DFT results

At the DFT-r2SCAN level, tetragonal TiSF$_{2}$ (space group P4/mmm, No. 123) shows a shear modulus (Hill average) of 55.84 GPa, a Young's modulus (Hill average) of 142.3 GPa, an elastic constant C11 of 252.9 GPa, an elastic constant C12 of 15.98 GPa and an elastic constant C13 of 25.37 GPa.

According to DFT-PBEsol, Co2NiSn (space group F-43m) has a density of states within about 0.2 eV of the Fermi level of 1.579 states/eV per atom, a mean Fermi velocity of 1.758 10⁵ m/s, a spin polarisation near the Fermi level of -68.84 % and a largest spin moment on one atom of 1.476 μB.

According to DFT-PBE, tetragonal CoNiAl (space group I4mm, No. 107) (+3% uniaxial strain along [110]) has a calculated band gap of 0.0 eV.

At the DFT-PBE level, orthorhombic SiSn (space group Imm2, No. 44) shows a density of 4.397 g/cm³, a mean distance to the nearest neighbour of 2.566 Å, a lattice constant a of 4.244 Å, a lattice constant b of 4.295 Å, a lattice constant c of 18.25 Å and a mean distance from the Sn site to its 4 nearest neighbours of 2.681 Å.

At the DFT-PBE level, ilmenite TiFeO3 (space group R-3) (-1.2% biaxial strain in the (0001) plane) shows a net moment of 0.8 μB/atom.

According to DFT-PBEsol, orthorhombic GeSiO$_{4}$ (space group Cmmm, No. 65) (+1.5% uniaxial strain along [100], other dimensions held) has an energy relative to the unstrained cell of 2.975 meV/atom and a uniaxial stress, positive in tension of 7.887 GPa.

According to DFT (LDA), B1 SiC has a density of states within about 0.2 eV of the Fermi level of 0.177 states/eV per atom and a mean Fermi velocity of 5.416 10⁵ m/s.

According to DFT-PBEsol, rhombohedral Mg$_{2}$GeSiO$_{6}$ (space group R3, No. 146) (-1.2% biaxial strain in the (0001) plane) has a volume of 9 Å³/atom.

According to DFT (LDA), tetragonal In$_{3}$GaSe$_{4}$ (space group I$\bar{4}$2m, No. 121) (remark: without LO-TO splitting) has a top optical phonon of 255 cm-1.

According to HSEsol, tetragonal Zn$_{3}$S$_{2}$Te (space group I$\bar{4}$m2, No. 119) (-1.5% biaxial strain in the (001) plane) has a calculated band gap of 1.8 eV.

In experiments on NiCl2 (CdCl2 type, R-3m), the ordered moment is 2.11 μB (for Ni). According to HSEsol, monoclinic NiCl$_{2}$ (space group C2/m, No. 12) (remark: not the ground state) has a largest spin moment on one atom of 1.678 μB.

According to GFN1-xTB (tight binding), hexagonal WMo$_{3}$S$_{8}$ (space group P6$_{3}$/mmc, No. 194) (remark: doubtful: it relaxed to a cell whose proportions differ from the given one's by over 8%) has a volume of 18 Å³/atom.

At the DFT-r2SCAN level, trigonal CsNiW$_{2}$O$_{8}$ (space group P$\bar{3}$m1, No. 164) shows a calculated gap between filled and empty bands at the mesh's k-points, which can be wider than the band gap (0 if under 0.1 eV) of 0.00 eV.

According to DFT-PBEsol, tetragonal TiTaRu$_{2}$ (space group P4/mmm, No. 123) has an elastic constant C13 of 218.8 GPa, an elastic constant C33 of 323.1 GPa and an elastic constant C44 of 93.87 GPa.

According to PET-OMAD-S (machine-learned potential), trigonal NbWC (space group P3m1, No. 156) has an elastic constant C44 of 73.43 GPa, a Poisson's ratio (Hill average) of 0.328, a longitudinal speed of sound in a polycrystal of 5.559 km/s, a transverse speed of sound in a polycrystal of 2.812 km/s and an elastic Debye temperature of 399.1 K.

According to PET-OMat-S (machine-learned potential), rhombohedral Ir$_{3}$NiSi$_{8}$ (space group R$\bar{3}$m, No. 166) (remark: without LO-TO splitting) has a top optical phonon of 371 cm-1.

At the revPBE level, Zn3SSeTe (space group P3m1, #156) (remark: doubtful: it includes the strain energy of another functional's geometry) shows an energy of formation of -0.6 eV/atom.

At the DFT (LDA) level, a sheet of GeTe shows a lowest optical phonon at the zone centre (negative if imaginary) of 60.24 cm⁻¹.

At the DFT-PBEsol level, trigonal La$_{2}$O$_{2}$Se (space group P$\bar{3}$m1, No. 164) (+2% uniaxial strain along [0001]) shows a hole mass (harmonic mean over directions) of 0.887 m_e, an energy relative to the unstrained cell of 3.129 meV/atom and a uniaxial stress, positive in tension of 2.527 GPa.

At the DFT-PBEsol level, tetragonal Sr$_{2}$HfSnO$_{6}$ (space group I4/m, No. 87) (-1.5% biaxial strain in the (001) plane) shows a lattice constant a of 5.613 Å, a lattice constant c of 8.299 Å, a density of 7.221 g/cm³, a mean distance to the nearest neighbour of 2.150 Å, a shortest distance from Hf to its first shell of neighbours of 2.038 Å and a longest distance from Hf to its first shell of neighbours of 2.068 Å.

At the DFT-PBE level, monoclinic FeNiB (space group Cm, No. 8) shows an energy of formation of -0.3 eV/atom.

At the DFT-PBE level, monoclinic AlB$_{2}$N$_{3}$ (space group Cm, No. 8) (remark: without LO-TO splitting) shows a top optical phonon of 1284 cm-1.

At the HSE06@PBE level, matlockite-type BaFCl (+1% uniaxial strain along [110], other dimensions held) shows a calculated smallest direct gap of 6.880 eV.

In experiments on unstrained LiZnPS4 (I-4), the volume is 20.96 Å³/atom (diffraction). At the DFT (LDA) level, LiZnPS4 (space group I-4) (-4.5% biaxial strain in the (001) plane) shows a volume of 19 Å³/atom.